Benchmark for C4H7O4N7 (P-1)

Volume
- calculated, r²SCAN+rVV10: 9.14 Å³/atom
- lab: 9.74 Å³/atom (173 K, diffraction)